According to PET-OMat-S (machine-learned potential), orthorhombic tantalum tungsten oxide TaWO5 (Amm2) has a bulk modulus of 199 GPa. At the MACE-MPA-0 (machine-learned potential) level, Hf2TiTaSi4 (Pmm2) (remark: without LO-TO splitting) shows a highest zone-center phonon frequency of 372 cm-1. According to PBE, trigonal copper scandium gallium oxide Cu2ScGaO4 (P-3m1) has an elastic constant C33 of 395.5 GPa, an elastic constant C44 of 24.08 GPa, a Poisson's ratio (Hill average) of 0.342, a longitudinal speed of sound in a polycrystal of 6.276 km/s, a transverse speed of sound in a polycrystal of 3.072 km/s and an elastic Debye temperature of 445.1 K. According to r2SCAN, orthorhombic ruthenium nickel germanide RuNiGe2 (Pmc21) (ε_biax = +2.4% in the (001) plane) has a density of states within about 0.2 eV of the Fermi level of 0.216 states/eV per atom, an energy relative to the unstrained cell of 12.66 meV/atom and a mean in-plane stress, positive in tension of 5.964 GPa. According to rev-vdW-DF2, rhombohedral vanadium cobalt nickel silicide V2CoNiSi8 (R3m) (ε_biax = -1% in the (0001) plane) has a density of states within about 0.4 eV of the Fermi level of 0.436 states/eV per atom, an energy relative to the unstrained cell of 2.613 meV/atom and a mean in-plane stress, positive in tension of -3.161 GPa. According to PBEsol, monoclinic CsSbO2 (C2/c) has a lattice constant a of 8.084 Å, a lattice constant b of 9.812 Å, a lattice constant c of 5.586 Å, a density of 5.082 g/cm³, a mean distance to the nearest neighbour of 2.230 Å and a β of the conventional cell of 122.3 °. Measurements on CsSbO2 (C2/c) find a = 8.102, b = 9.772, c = 5.576 Å (single crystal, 293 K, single-crystal X-ray diffraction, on the paper's own axes). According to PBEsol, BaSnNb2O6 (P4/mmm) (-3% biaxial strain in the (001) plane, other dimensions held) (remark: doubtful) has an energy relative to the unstrained cell of 39.75 meV/atom. At the HSE06@PBE level, orthorhombic bromine trifluoride (Cmc21) (ε_biax = -0.5% in the (001) plane) shows a computed smallest direct gap of 4.044 eV. At the PBEsol level, trigonal VSiC2 (P3m1) (ε_biax = +1.6% in the (0001) plane) shows a lattice constant a of 3.157 Å, a lattice constant c of 10.21 Å, a density of 3.883 g/cm³, a mean distance to the nearest neighbour of 1.908 Å, a shortest distance from V to its first shell of neighbours of 1.924 Å and a longest distance from V to its first shell of neighbours of 2.004 Å. At the PBEsol+SOC level, trigonal indium aluminum antimonide InAl2Sb3 (P3m1) (at p = 1.5 GPa) (remark: doubtful) shows a mean electron effective mass of 0.06 m_e. According to GFN1-xTB (tight binding), trigonal MoTiS3Se (P3m1) (-0.5% [11-20] uniaxial strain) (remark: doubtful: it relaxed to a cell whose proportions differ from the given one's by over 8%) has an energy relative to the unstrained cell of 0.130 meV/atom and a uniaxial stress, positive in tension of -0.538 GPa. According to GFN1-xTB (tight binding), hexagonal cobalt niobium sulfide CoNb3S6 (P6322) (ε_biax = +1.5% in the (0001) plane) has a density of states within about 0.4 eV of the Fermi level of 0.871 states/eV per atom, an energy relative to the unstrained cell of 3.327 meV/atom and a mean in-plane stress, positive in tension of 1.913 GPa.